First-principles data

2H delafossite CuAlO$_{2}$
functional: DD-RSH-CAM
theoretical min. direct gap: 5.076 eV

Al1 Ga2 N3 [#119], biaxial ε$_{∥}$ = -1.5%, (110) plane
functional: PBEsol+D3(BJ)
theoretical min. direct gap: 2.595 eV
measured: Al1 Ga2 N3 (alloy, P63mc): band gap 4.09 eV (film, photoluminescence peak)

ordered In$_{0.5}$Al$_{0.5}$As$_{0.5}$Sb$_{0.5}$ [#25], at p = 0.5 GPa
functional: HSE06
theoretical min. direct gap: 0.848 eV

Al5 N2 P3 [#160], [11$\bar{2}$0] axis strained uniaxially by -0.8%
functional: r²SCAN
theoretical min. direct gap: 0.191 eV

ordered Ge$_{0.5}$Si$_{0.5}$O$_{2}$ [#65], biaxial ε$_{∥}$ = -0.8%, (010) plane
functional: GLLB-SC
theoretical min. direct gap: 5.738 eV

As1 F4 K1 [#5], (001)-plane biaxial strain: +1.5%, cell clamped out of plane
functional: HSE06
theoretical min. direct gap: 6.449 eV

MgZn2SeTe2 [Imm2], +2.25% shear strain between [100] and [010]
functional: MN15
theoretical min. direct gap: 3.487 eV

Br1 Cl4 I1 Rb2 Se1 [#107], (110)-plane biaxial strain: +2.4%, cell clamped out of plane
functional: r2SCANh
theoretical min. direct gap: 2.936 eV

ordered In$_{0.75}$Ga$_{0.25}$Sb$_{0.25}$As$_{0.75}$ [#160]
functional: HSE06
theoretical min. direct gap: 0.297 eV
harmonic mean of the directional hole effective masses: 0.060 mₑ

Br3 I2 In1 Tl4 [#12]
functional: r²SCAN
theoretical min. direct gap: 2.079 eV

Al1 Ga2 P2 Sb1 [#8], biaxial ε$_{∥}$ = -1%, (100) plane
functional: GW (G₀W₀@HSE06)
theoretical min. direct gap: 1.611 eV

Bi2 O2 S3 Sr2 [#12]
functional: HSE06
theoretical min. direct gap: 2.175 eV